[r2SCAN] SrSn (Cmcm): average volume per atom = 34.9 Å³ per atom; vs measured: volume 34.25 Å³/atom (diffraction)
[PBEsol] Sr7Al16GeSi16O64 (#1): average volume per atom = 13.6 Å³ per atom
[r2SCAN] TaCo2B2 (C2/m): ρ_calc = 10.96 g/cm3, E_hull (compound itself excluded from the hull) = 107 meV/atom, crystal binding energy relative to isolated atoms = 6.35 eV per atom, density of states at the Fermi energy = 0.37 per eV per atom
[r2SCAN] Mg2HgZn2Se5 (#119): average volume per atom = 25.4 Å³ per atom
[r2SCAN] Fe14AlSi (P4/mmm): net spin moment = 2.29 μB/atom
[r2SCAN] TaW4 (#87), (231) facet: surface energy γ = 3.78 J/m²
[r2SCAN] In2VO5 (Pnma) (remark: the magnetic order is undecided): maximum local moment m_max = 0.77 Bohr magnetons, saturation magnetization = 0.12 T, E(lowest non-FM order) − E(FM) = 4 meV per magnetic atom
[r2SCAN] RbScO2 (#194), (0001) facet: ionization potential (IP) = 1.27 eV
[r2SCAN] NiPdGe (#62), (210) facet, without spin polarization: surface energy γ = 1.36 J/m²
[r2SCAN] Gd2TeO6 (#19): ρ_calc = 7.26 g/cm3, E_hull (compound itself excluded from the hull) = -129 meV/atom, crystal binding energy relative to isolated atoms = 5.76 eV per atom
[r2SCAN] Mn2Pt5Ge (#55): mean energy for a set of vacant lattice sites = 0.88 eV
[r2SCAN] ZrTa2C3 (#71), (103) facet: surface energy γ = 1.72 J/m²
[r2SCAN] Ca2Ni2H5 (#123): G = 52 GPa, modulus of elasticity = 130 GPa
[r2SCAN] TiNbAlC (P-3m1): elongation of the Wulff shape = 1.14, equilibrium crystal shape (ECS) flatness = 1, Wulff area ratio A_{hkl}/A_total for the dominant form = 40 %, average surface energy of the equilibrium crystal shape = 2.30 J/m², 5 nm particle formation energy = -0.434 eV per atom, Wulff shape sphericity Ψ = 0.93
[DD-r²SCANH with spin-orbit coupling] Na3AgSe2 (#72): DD-r²SCANH Eg(min. direct) − Eg(fundamental) = 0.00 eV
[r2SCAN] Sr3PbNiO6 (#167): average volume per atom = 14.0 Å³ per atom
[r2SCAN] monoclinic V2O3: average volume per atom = 9.9 Å³ per atom; vs measured: volume 10.01 Å³/atom (diffraction)
[a hydrogen-like model (on r²SCAN+rVV10's band mass)] Cd3Te2Se (Cc), Lu on Cd's site (remark: a hydrogen-like estimate): donor level below the CBM (HSE06) = 0.01 eV, HSE06 trap depth of the deepest defect level, relative to the nearest band edge = 0.01 eV
[r2SCAN] Ag13Ga5 (Pm): B0 = 99 GPa
[r2SCAN] Ti3B2 (#127), (201) facet: electron work function = 4.12 eV
[GLLB-SC] BaY2NiO5 (#71): computed Eg,dir − Eg (GLLB-SC) = 0.03 eV
[r²SCANh] LiCu7Ge8O8N8 (#8): computed Eg (with SOC) = 2.18 eV, ρ_calc = 5.14 g/cm3, E_hull (compound itself excluded from the hull) = 103 meV/atom
[r²SCAN+rVV10] Zr2Ga3 (Fdd2): net spin moment = 0.00 μB/atom
[r2SCAN] Au2GaBO4 (#82): heat of formation = -1.12 eV per atom